Within hybrid DFT (HSE06), Ba2PbZr3O9 (C2, No. 5) (under biaxial strain of +3.6% in the (100) plane) is found to have a computed smallest valence-to-conduction band gap at the same k-point of 5.037 eV. LiIn2Se3I (Cm) was studied in hybrid DFT (HSE06), where its computed smallest valence-to-conduction band gap at the same k-point equals 2.287 eV. Within DFT (r2SCAN), K2SrPbSi2O7 (P3, No. 143) is found to have a computed smallest valence-to-conduction band gap at the same k-point of 3.793 eV. TiS2 (R-3m) (at 3 GPa) was studied in HSE06+D3(BJ) (remark: doubtful), where its computed smallest valence-to-conduction band gap at the same k-point equals 1.156 eV. Within DD-r2SCANH, CsLuZnF6 (P312, No. 149) (at the lattice parameters of CsScZnF6) is found to have a computed smallest valence-to-conduction band gap at the same k-point of 11.31 eV. TlBiCl6 (R-3m, No. 166) was studied in hybrid DFT (HSE06), where its computed smallest valence-to-conduction band gap at the same k-point equals 1.925 eV. Sn2SO5 (P-421c, No. 114) was studied in DFT-PBEsol, where its computed smallest valence-to-conduction band gap at the same k-point equals 3.556 eV. As measured, unstrained AlAs (F-43m) has a smallest direct gap of 3.13 eV (Γ point). Within HSE06@PBE, zincblende AlAs (F-43m, No. 216) (under biaxial strain of -1% in the (001) plane) is found to have a computed smallest valence-to-conduction band gap at the same k-point of 2.823 eV. PbTi2SiO6 (Fm-3m, No. 225) (under 8 GPa) was studied in DFT (r2SCAN), where its computed smallest valence-to-conduction band gap at the same k-point equals 1.923 eV. In the lab, unstrained ZnGeAs2 (I-42d) shows a band gap of 1.15 eV. chalcopyrite ZnGeAs2 (under biaxial strain of +1% in the (100) plane) was studied in hybrid DFT (HSE06), where its computed smallest valence-to-conduction band gap at the same k-point equals 0.951 eV, its strain energy E_s equals 1.492 meV/atom and its average in-plane stress (tensile positive) equals 1.109 GPa. LaScAl2O6 (P-3m1, No. 164) (+1.5% uniaxial deformation along [11-20]) was studied in optB88-vdW, where its computed smallest valence-to-conduction band gap at the same k-point equals 3.873 eV. Within r2SCAN+D4, gamma-MgH2 (Pbcn, No. 60) is found to have a computed smallest valence-to-conduction band gap at the same k-point of 4.424 eV. Within B3LYP, ordered Si0.5Sn0.5 (P3m1, No. 156) is found to have a computed smallest valence-to-conduction band gap at the same k-point of 1.330 eV. Within DFT (LDA), thortveitite-type In2Si2O7 (under biaxial strain of -1.5% in the (010) plane) is found to have a computed smallest valence-to-conduction band gap at the same k-point of 2.819 eV. Experiment gives unstrained ZnSiAs2 (I-42d) a smallest direct gap of 2.12 eV (300 K, reflectance spectra). Within evGW0@r2SCAN, chalcopyrite ZnSiAs2 (under biaxial strain of -1.2% in the (110) plane) is found to have a computed smallest valence-to-conduction band gap at the same k-point of 1.640 eV. MgHg2S3 (Cc, No. 9) (+2.4% uniaxial deformation along [010]) was studied in CAM-B3LYP, where its computed smallest valence-to-conduction band gap at the same k-point equals 4.123 eV. Ba2Al2O5 (Immm, No. 71) was studied in mTASK, where its computed smallest valence-to-conduction band gap at the same k-point equals 5.309 eV. Within optPBE-vdW, Cd3Pb4S3Se4 (R3m, No. 160) is found to have a computed smallest valence-to-conduction band gap at the same k-point of 0.772 eV. A 2D sheet of Tl3Ga3Se4Te2 was studied in PBE0@PBE, where its computed smallest valence-to-conduction band gap at the same k-point equals 1.751 eV. K2CdGe (Cmcm, No. 63) was studied in SCAN, where its computed smallest valence-to-conduction band gap at the same k-point equals 0.467 eV. Bi2AlS4I (C2/m, No. 12) (under biaxial strain of +2% in the (001) plane) was studied in SOGGA11-X, where its computed smallest valence-to-conduction band gap at the same k-point equals 3.917 eV and its median optical excitation energy equals 6.484 eV. Within hybrid DFT (HSE06), SnGeP4Te8 (C2/m, No. 12) is found to have a computed smallest valence-to-conduction band gap at the same k-point of 0.338 eV. Within GW (G₀W₀@r2SCAN), TlCu2InCl6 (R-3, No. 148) is found to have a computed smallest valence-to-conduction band gap at the same k-point of 2.759 eV. Within HSE06+D3, TiSnS2Se2 (P-3m1, No. 164) is found to have a computed smallest valence-to-conduction band gap at the same k-point of 0.980 eV. Mg3HgS3Se (Amm2) was studied in HSE12s, where its computed smallest valence-to-conduction band gap at the same k-point equals 2.613 eV and its orientationally averaged effective hole mass (harmonic average) equals 0.548 mₑ. Within hybrid DFT (HSE06), Cu2ZnGeTe4 (I-4) is found to have a computed smallest valence-to-conduction band gap at the same k-point of 0.729 eV. Ca3MgMo4O16 (C2) (+3% shear strain between [001] and [010]) was studied in hybrid DFT (HSE06), where its computed smallest valence-to-conduction band gap at the same k-point equals 4.310 eV. Within HSE06+D3(BJ), C8H8BrNSe2 (P21, No. 4) is found to have a computed smallest valence-to-conduction band gap at the same k-point of 2.339 eV. Within evGW@r2SCAN, LaY2Sc3O9 (Cm, No. 8) is found to have a computed smallest valence-to-conduction band gap at the same k-point of 5.938 eV. PNO2F6 (C2/m, No. 12) (under biaxial strain of +2% in the (001) plane) was studied in AK13, where its computed smallest valence-to-conduction band gap at the same k-point equals 3.228 eV. SOCl2 (P21/m) was studied in RS-DDH, where its computed smallest valence-to-conduction band gap at the same k-point equals 6.365 eV. Within DFT (r2SCAN), ZnHfSe3 (R-3) (at 6 GPa) is found to have a computed smallest valence-to-conduction band gap at the same k-point of 1.534 eV.